Within DFT-HSE06, CsErS2 [R-3m] (+2.4% biaxial strain in the (0001) plane) (remark: doubtful: the run may have ended in a false, metastable or unconverged electronic or spin state) is found to have a largest single-site spin moment (m_max) of 2.911 μ_B.
Within DFT-PBEsol, CrSe (chromium(II) selenide) [P6₃/mmc, No. 194] is found to have a N(E) within ~0.4 eV of E_F of 0.701 states/eV per atom, a spin polarization around the Fermi energy of 30.90 %, a highest zone-center phonon frequency of the computed cell of 251.1 1/cm and a largest single-site spin moment (m_max) of 3.114 μ_B. In the lab, CrSe (P63/mmc) shows an ordered moment of 2.9 μB (powder, for Cr, in the basal plane, neutron diffraction).
ZrHf₂TaN₄ [P2/m, No. 10] (same cell size and shape as ZrTi₂TaN₄) was studied in r²SCAN+rVV10, where its N(E) within ~0.2 eV of E_F equals 0.306 states/eV per atom.
Mg₂CdZnO₄ [Cm, No. 8] ((001) plane strained biaxially by +0.5%) was studied in DFT-PBEsol, where its cell volume per atom equals 12.9 Å³/atom.